- Bi5Te7 [C2/m], no spin: r2SCAN+rVV10 density 6.39 g/cm³, cohesive energy 2.71 eV/atom, states at Fermi level 0.032 per eV per atom
- Ti2BC [Cmcm, no. 63]: r²SCAN magnetic moment 0.00 μB per atom
- Bi3Te2Se [P-3m1, no. 164]: r2SCAN+D4 formation energy -0.28 eV per atom
- Hf3GaGe4Te [I-4m2, no. 119]: r2SCAN+rVV10 density 10.04 g/cm³, cohesive energy 5.25 eV/atom, states at Fermi level 0.273 per eV per atom
- W7O16 [Imm2, no. 44]: r2SCAN+U magnetic moment 0.43 μB per atom
- InTeCl [P2_13, no. 198]: r2SCAN+rVV10 shear modulus 3 GPa, Young's modulus 8 GPa
- MgGeO3 [R3c]: r²SCAN formation energy -2.28 eV per atom; vs experimental value: MgGeO3 (phase not stated): formation enthalpy -1208.3 kJ/mol (298 K)
- Ni8In3GaTaTe8 [P6_3/mmc, no. 194]: r2SCAN+rVV10 shear modulus 40 GPa, Young's modulus 103 GPa
- SiO2 [I-43m, no. 217]: r²SCAN formation energy -3.01 eV per atom; vs experimental value: SiO2 (P3121): formation enthalpy -910.9 kJ/mol (298 K, Kubaschewski thermochemical tables)
- ZrPt3 [P63/mmc]: r²SCAN shear modulus 96 GPa, Young's modulus 253 GPa
- CsSc4Zr2N7 [R-3m, no. 166]: r²SCAN volume 13.2 Å³ per atom
- Ta3Sb (0 0 1) surface [P4/nmm, no. 129]: r²SCAN surface energy 0.12 J/m²